Simulation summary

VIr4Co3 (I4/mmm); PET-OMat-S (machine-learned potential); volume per atom: 13 Å^3/atom
KTiTe2 (No. 160); PBEsol; lowest q = 0 optical phonon frequency ν_opt (minus sign if imaginary): 93.12 cm⁻¹
InGaAl4As4P2 (No. 8); MACE-MPA-0+D3(BJ) (machine-learned potential); Hill-averaged shear modulus GH: 35.75 GPa; aggregate Young's modulus Y (VRH): 94.06 GPa; ν (Hill average): 0.316; Vickers hardness (empirical model): 5.398 GPa; aggregate compressional wave velocity VP: 5.771 km/s; transverse wave speed cT in a polycrystalline solid: 2.995 km/s
Sn2SeO5 (No. 114); PBEsol (remark: without LO-TO splitting); highest phonon wavenumber at q = 0 (without LO–TO splitting): 850 cm⁻¹
Ta2Cr (No. 139), -0.5% uniaxial strain along [110]; PBEsol; volume per atom: 15 Å^3/atom
C8H6I4 (No. 2), at 3 GPa; rVV10; lowest q = 0 optical phonon frequency ν_opt (minus sign if imaginary): 34.23 cm⁻¹
ordered W0.4Mo0.6N (No. 187); PBEsol; density of states within about 0.2 eV of the Fermi energy: 0.575 states/eV per atom
Hf2VS2Se4 (No. 164); PBEsol; density of states within about 0.2 eV of the Fermi energy: 0.235 states/eV per atom; electron spin polarization in an energy window around EF: 76.11 %; maximum site-projected spin moment: 1.503 μB
PuIn3 (No. 221); PBEsol (remark: not the ground state); B0: 66 GPa
Ga4SnSb2Se (No. 121); r²SCAN; Hill-averaged shear modulus GH: 30.91 GPa; aggregate Young's modulus Y (VRH): 77.15 GPa; elastic modulus C11: 79.58 GPa; elastic modulus C12: 37.99 GPa; elastic modulus C13: 35.92 GPa
Ag3PSe4 (Pmn21); HSE06 (remark: doubtful: this method may have relaxed the cell to another structure than the given one); computed lowest direct band-gap energy E_dir: 1.359 eV
CaOF (No. 12); LDA (remark: doubtful: it includes the strain energy of another functional's geometry); E_form: -3.2 eV per atom
chalcopyrite CuGaSe2, -0.8% biaxial strain in the (110) plane; r²SCAN; volume per atom: 22 Å^3/atom; vs experiment: unstrained CuGaSe2 (I-42d): volume 21.76 Å³/atom (293 K, diffraction)
ordered In0.875Ga0.125Se0.5S0.5 (No. 156), +1.5% biaxial strain in the (0001) plane; evGW0@r2SCAN; computed lowest direct band-gap energy E_dir: 1.258 eV
CF3I (Cmce); rVV10 (remark: doubtful: this method may have relaxed the cell to another structure than the given one); directionally averaged hole effective mass (harmonic mean): 1.623 mₑ
MgHg2F6 (No. 162); PBEsol; volume per atom: 14 Å^3/atom
FeCo3 (P-6m2); rVV10; volume per atom: 11 Å^3/atom
MgTeMoO6 (No. 18), +3% biaxial strain in the (001) plane; DD-r2SCANH; computed Eg: 5.0 eV
C12H10Cl2HgN2O4 (No. 2); LDA; computed lowest direct band-gap energy E_dir: 1.923 eV
Si2CN4 (No. 41); r²SCAN; me*: 0.99 mₑ
CrSiO3 (No. 51), spins 120° spiral; rev-vdW-DF2; average nearest-neighbor distance: 1.712 Å
2H-VS2; LDA (remark: doubtful); volume per atom: 16 Å^3/atom
Mg3NbAu4 (P4/mmm); SCAN; volume per atom: 17 Å^3/atom
LiBSe2 (No. 122), -0.5% uniaxial strain along [001]; PBEsol; volume per atom: 17 Å^3/atom